Simulation summary

According to r²SCAN, orthorhombic In2GaO4(OH) (space group Pmn2_1) has a shear modulus μ of 49 GPa and a modulus of elasticity in tension of 132 GPa. At the r2SCAN+U level, double perovskite Mn2CrSbO6 shows a shear modulus μ of 94 GPa and a modulus of elasticity in tension of 243 GPa. At the r²SCAN level, triclinic CdGe3O7 (space group P-1) shows a shear modulus μ of 54 GPa and a modulus of elasticity in tension of 138 GPa. According to r2SCAN+rVV10, Na2Ti4O9 (space group P-1) has a shear modulus μ of 46 GPa and a modulus of elasticity in tension of 120 GPa. According to r2SCAN+U+rVV10, NiMoO4 (space group Cmcm) has a shear modulus μ of 47 GPa and a modulus of elasticity in tension of 117 GPa. At the r2SCAN+rVV10 level, Cd2Zn2PSe2Br (space group P1) shows a shear modulus μ of 18 GPa and a modulus of elasticity in tension of 49 GPa. According to r2SCAN+rVV10, tetragonal Ca-Au-Ga compound CaAu3Ga4 (space group P4/mmm) has a shear modulus μ of 18 GPa and a modulus of elasticity in tension of 52 GPa. At the r²SCAN level, orthorhombic ordered SrZnSn0.5Si0.5 (space group Pmmn) shows a shear modulus μ of 37 GPa and a modulus of elasticity in tension of 89 GPa. According to r²SCAN, Sc2PdAu (space group Fm-3m) has a shear modulus μ of 34 GPa and a modulus of elasticity in tension of 93 GPa. At the r²SCAN level, orthorhombic cesium scandium telluride CsSc8Te10 (space group Pmm2) shows a shear modulus μ of 17 GPa and a modulus of elasticity in tension of 43 GPa. At the r2SCAN+D4 level, monoclinic Sb2Te3 (space group C2/m) shows a shear modulus μ of 17 GPa and a modulus of elasticity in tension of 40 GPa. Measurements on Sb2Te3 (R-3m) find a shear modulus of 18 GPa (polycrystal, 300 K, resonant ultrasound) and a Young's modulus of 45 GPa (polycrystal, 300 K, resonant ultrasound). According to r²SCAN, monoclinic manganese scandium hafnium nitride MnSc2Hf2N5 (space group C2/m) has a shear modulus μ of 158 GPa and a modulus of elasticity in tension of 381 GPa. According to GGA-PBEsol, orthorhombic LiMg2Hf2TaN6 (space group Fddd) has a shear modulus μ of 145 GPa and a modulus of elasticity in tension of 351 GPa. According to r2SCAN+rVV10, K4Ba8SbAs3O4 (space group P1) has a shear modulus μ of 20 GPa and a modulus of elasticity in tension of 50 GPa. According to r²SCAN, tetragonal Th-Cu-Zn compound ThCu2Zn2 (space group I4/mmm) has a shear modulus μ of 19 GPa and a modulus of elasticity in tension of 53 GPa. According to r²SCAN, tetragonal barium yttrium indium oxide Ba3YIn2O4 (space group P-42m) has a shear modulus μ of 29 GPa and a modulus of elasticity in tension of 72 GPa. According to r2SCAN+D4, Bi2Pt2AuTe4 (space group C2/m) has a shear modulus μ of 25 GPa and a modulus of elasticity in tension of 64 GPa. According to r2SCAN+D4, orthorhombic Ra2VO2N2H (space group Pnma) has a shear modulus μ of 33 GPa and a modulus of elasticity in tension of 85 GPa. According to r2SCAN+rVV10, rhombohedral ordered BSe0.4S0.6 (space group R-3m) has a shear modulus μ of 44 GPa and a modulus of elasticity in tension of 106 GPa. At the r²SCAN level, monoclinic Na3Li2Cu5O6F2 (space group P2_1/m) shows a shear modulus μ of 30 GPa and a modulus of elasticity in tension of 76 GPa. At the GGA-PBEsol level, tetragonal ordered ZrGe0.5Si0.5Se (space group P-4m2) shows a shear modulus μ of 81 GPa and a modulus of elasticity in tension of 199 GPa. According to r2SCAN+rVV10, orthorhombic LaTh2ON3 (space group Pnma) has a shear modulus μ of 56 GPa and a modulus of elasticity in tension of 147 GPa. At the r²SCAN level, hexagonal zirconium platinum nitride Zr3Pt2N2 (space group P6_3/mmc) shows a shear modulus μ of 79 GPa and a modulus of elasticity in tension of 210 GPa. At the r²SCAN level, Nd6O7Se2 (space group P-3m1) shows a shear modulus μ of 53 GPa and a modulus of elasticity in tension of 138 GPa. At the GGA-PBEsol level, monoclinic cesium gallium telluride Cs2Ga2Te5 (space group C2/c) shows a shear modulus μ of 6 GPa and a modulus of elasticity in tension of 15 GPa. At the r²SCAN level, triclinic zinc gallium sulfide Zn2Ga2S5 (space group P1) shows a shear modulus μ of 32 GPa and a modulus of elasticity in tension of 80 GPa. At the r²SCAN level, trigonal potassium scandium selenide K2Sc6Se9 (space group P-31m) shows a shear modulus μ of 27 GPa and a modulus of elasticity in tension of 67 GPa. At the r2SCAN+rVV10 level, tetragonal Rb17BaMg9OF35 (space group I4mm) shows a shear modulus μ of 24 GPa and a modulus of elasticity in tension of 64 GPa. According to r²SCAN, triclinic calcium hafnium oxide CaHf15O31 (space group P1) has a shear modulus μ of 92 GPa and a modulus of elasticity in tension of 239 GPa. At the r²SCAN level, DyPaO4 (space group P42/mmc) shows a shear modulus μ of 92 GPa and a modulus of elasticity in tension of 241 GPa. According to r²SCAN, monoclinic barium tin oxide Ba2Sn3O8 (space group C2/m) has a shear modulus μ of 37 GPa and a modulus of elasticity in tension of 100 GPa. At the r2SCAN+rVV10 level, trigonal Pt-Au-Sn compound PtAuSn2 (space group P-3m1) shows a shear modulus μ of 29 GPa and a modulus of elasticity in tension of 79 GPa.